Computed values

Calculations on MnPtS4 (P2/m) with PBE yield a maximum local spin moment of 2.834 Bohr magnetons. Calculations on triclinic Ti₂TaVO₈ (P1, triclinic) with HSEsol yield a maximum local spin moment of 1.495 Bohr magnetons. Calculations on a neutral Cr antisite on the Au site (Cr_{Au}) in monoclinic AuCrO₂ (C2/m, monoclinic) (32-atom simulation cell) with LDA (remark: doubtful) yield a maximum local spin moment of 2.891 Bohr magnetons. When CuCrS2 (R3m) is measured, the ordered moment is 2.37 μB (for Cr, by neutron diffraction). With revTPSS, we obtain for rhombohedral CuCrS₂ (R3m, rhombohedral) a maximum local spin moment of 2.873 Bohr magnetons. When Sr2ScRuO6 (P21/c) is measured, the ordered moment is 1.97 μB (for Ru, 3 K, neutron powder diffraction). With PBE, we obtain for Sr2ScRuO6 (R-3) a maximum local spin moment of 1.928 Bohr magnetons. With r2SCAN+rVV10, we obtain for a sheet of VSn2S3Se3 (Cm) (2 layers) a maximum local spin moment of 1.257 Bohr magnetons. Calculations on Cr substituting for Pt in Sn2PtS5Se (P3m1) (1 in 4) with r²SCAN yield a maximum local spin moment of 3.027 Bohr magnetons. With r²SCAN, we obtain for a (001)-oriented epsilon-FeSi surface (P2₁3, cubic) (4.4 Å thick film) a maximum local spin moment of 2.585 Bohr magnetons. With PBE, we obtain for a neutral native O interstitial (Oᵢ) in tetragonal MoWO₆ (P4mm, tetragonal) (32-atom simulation cell) (remark: doubtful) a maximum local spin moment of 1.710 Bohr magnetons. Calculations on a (112̄0)-oriented rhombohedral NaCrSe₂ surface (R3̄m, rhombohedral) (7.6 Å thick film) with LDA yield a maximum local spin moment of 3.072 Bohr magnetons. With PBEsol+D3, we obtain for a neutral In vacancy (V_{In}) (site 2 of 2) in monoclinic In₂GaAl₂P₅ (Cm, monoclinic) (30-atom simulation cell) a maximum local spin moment of 0.212 Bohr magnetons. With PBE, we obtain for N incorporated on the O sublattice (N_{O}) in α-quartz SiO₂ (P3₁21, trigonal) (1 out of 18) (remark: doubtful) a maximum local spin moment of 0.542 Bohr magnetons. Measurements on MnBi2Te4 (R-3m) find an ordered moment of 4.04 μB (for Mn, 10 K, neutron powder diffraction). With LAK, we obtain for rhombohedral MnBi₂Te₄ (R3̄m, rhombohedral) a maximum local spin moment of 4.343 Bohr magnetons. With RPBE, we obtain for tetragonal CdCr₂Se₄ (I4₁/amd, tetragonal) a maximum local spin moment of 3.195 Bohr magnetons. Calculations on a neutral Ni antisite on the Na site (Ni_{Na}) (site 2 of 2) in monoclinic Na₂NiTiO₄ (P2/m, monoclinic) (32-atom simulation cell) with PBE (remark: doubtful: the cell's symmetry or starting geometry may have kept it from a lower structure) yield a maximum local spin moment of 1.518 Bohr magnetons. With LDA, we obtain for rhombohedral GeCr₂SiSe₆ (R3, rhombohedral) a maximum local spin moment of 2.818 Bohr magnetons. With PBE+U, we obtain for rhombohedral Cs₄NaLiCo₂F₁₂ (R3m, rhombohedral) a maximum local spin moment of 3.257 Bohr magnetons. Calculations on a (100)-oriented orthorhombic TiVO₄ surface (Cmmm, orthorhombic) (6.4 Å thick film) with PBEsol yield a maximum local spin moment of 0.688 Bohr magnetons. Calculations on orthorhombic La₄CuNiO₈ (Cmmm, orthorhombic) with r²SCAN yield a maximum local spin moment of 0.441 Bohr magnetons. With HSE06, we obtain for a (100)-oriented rutile VO₂ surface (11.3 Å thick film) a maximum local spin moment of 1.069 Bohr magnetons. With r²SCAN, we obtain for an atomically thin sheet of VCl₃ a maximum local spin moment of 1.873 Bohr magnetons. Calculations on the neutral N interstitial (Nᵢ) in tetragonal MnCoNi₆ (P4/mmm, tetragonal) (32-atom simulation cell) with PBEsol (remark: doubtful) yield a maximum local spin moment of 2.671 Bohr magnetons. When MnI2 (P-3m1) is measured, the ordered moment is 4.6 μB (trigonal, for Mn, 1.3 K). Calculations on CdI2-type MnI₂ with HSEsol (remark: not the ground state) yield a maximum local spin moment of 4.519 Bohr magnetons. With PBE, we obtain for orthorhombic CoMg₂Zn₂O₅ (Imm2, orthorhombic) a maximum local spin moment of 2.568 Bohr magnetons and an enthalpy of mixing ΔH_mix from the Immm end members CoZn₄O₅ and CoMg₄O₅ of -3.072 meV atom⁻¹. Calculations on Cs2NiO2 (I4/mmm) with LDA yield a maximum local spin moment of 1.145 Bohr magnetons. When NiO (R-3m) is measured, the ordered moment is 2 μB (rhombohedral, for Ni, neutron diffraction). Calculations on rhombohedral NiO (R3̄m, rhombohedral) with WC yield a maximum local spin moment of 1.294 Bohr magnetons. Calculations on orthorhombic TiMo₂CrB₄ (Amm2, orthorhombic) with HSE06 yield a maximum local spin moment of 2.073 Bohr magnetons. In the lab, CrF3 (R-3c) shows an ordered moment of 3 μB (rhombohedral VF3 type, for Cr, neutron diffraction). With mBJ, we obtain for CrF3 (R-3c) a maximum local spin moment of 2.766 Bohr magnetons. Calculations on an atomically thin sheet of orthorhombic CrSBr (Pmmn, orthorhombic) (1L nanosheet) with LDA yield a maximum local spin moment of 3.136 Bohr magnetons. With r²SCAN, we obtain for a neutral N vacancy (V_{N}) (next to 3 In, 1 Sc and 2 Y) in monoclinic YSc₂In₂N₅ (C2/m, monoclinic) (30-atom simulation cell) a maximum local spin moment of 0.059 Bohr magnetons. Measurements on Ba2CoWO6 (Fm-3m) find an ordered moment of 2 μB (cubic double perovskite, rock-salt ordered, powder, for Co, 2 K, neutron diffraction). Calculations on double perovskite Ba₂CoWO₆ with PBEsol yield a maximum local spin moment of 2.587 Bohr magnetons. Calculations on a (112̄0)-oriented trigonal MnZnOTe surface (P3m1, trigonal) (3.9 Å thick film) with PBE yield a maximum local spin moment of 4.343 Bohr magnetons.